At the r²SCAN level, Al₂In₃GaN₂As₄ [#8] shows an atomic volume of 20.8 Å³ per atom.
At the GGA-PBEsol level, Y₅Zn intermetallic [#123] shows an atomic volume of 27.8 Å³ per atom.
At the r²SCAN level, Cs2Cu2SSe [Amm2] shows an atomic volume of 35.3 Å³ per atom.
At the r²SCAN level, the palladium phosphide Pd₄P [#88] shows an atomic volume of 14.8 Å³ per atom.
At the MACE-MPA-0 (machine-learned potential) level, Cu₄ZnAl intermetallic [#12] shows an atomic volume of 12.7 Å³ per atom.
According to PET-OMat-S (machine-learned potential), CoAg₂Cu₃ intermetallic [#164] has an atomic volume of 13.8 Å³ per atom.
According to r²SCAN, the thorium iridium silicide ThIrSi₃ [#107] has an atomic volume of 17.7 Å³ per atom.
According to GGA-PBEsol, BaCaMg4Bi4 [Cmmm] has an atomic volume of 30.3 Å³ per atom.
At the GGA-PBEsol level, the sodium nickel platinum selenide Na₄NiPtSe₄ [#8] shows an atomic volume of 21.7 Å³ per atom.
According to GGA-PBEsol, Fe₅Co₂Pt₂Ni intermetallic [#99] has an atomic volume of 12.0 Å³ per atom.
According to GGA-PBEsol, Ta5Nb3Ru [Imm2] has an atomic volume of 17.0 Å³ per atom.
At the GGA-PBEsol level, alpha-Ta2C [P-3m1] shows an atomic volume of 13.6 Å³ per atom. Experimentally, Ta2C (P-3m1) has a volume of 13.77 Å³/atom (293 K, diffraction).
At the GGA-PBEsol level, Nb₄VIr₅ intermetallic [#123] shows an atomic volume of 15.1 Å³ per atom.
According to rev-vdW-DF2, the barium oxide BaO [#129] has an atomic volume of 20.1 Å³ per atom.
According to B1WC, the gallium aluminum oxide GaAlO₃ [#161] has an atomic volume of 8.9 Å³ per atom.
According to r2SCAN+D3(BJ), the hafnium zirconium sulfide Hf₄Zr₂S₃ [#2] has an atomic volume of 19.4 Å³ per atom.
At the MACE-MPA-0 (machine-learned potential) level, CrWOs₆ intermetallic [#164] shows an atomic volume of 14.2 Å³ per atom.
According to r²SCAN, the hafnium titanium silicide HfTiSi [#62] has an atomic volume of 17.2 Å³ per atom.
According to r²SCAN, ordered Co₃Si₁.₅Ge₀.₅ [#8] has an atomic volume of 11.6 Å³ per atom.
At the PET-OMAD-S (machine-learned potential) level, Cd₃HgSeTe₃ [#8] shows an atomic volume of 32.8 Å³ per atom.
According to r2SCAN+rVV10, the rubidium manganese iodide Rb₂MnI₆ [#225] has an atomic volume of 38.6 Å³ per atom.
At the vdW-DF2 level, the barium calcium antimonide BaCaSb [#129] shows an atomic volume of 39.7 Å³ per atom.
According to SevenNet-0 (machine-learned potential), Ti₃VCo₄ intermetallic [#123] has an atomic volume of 12.9 Å³ per atom.
According to GGA-PBEsol, Mg2SeTe [R-3m] has an atomic volume of 22.9 Å³ per atom.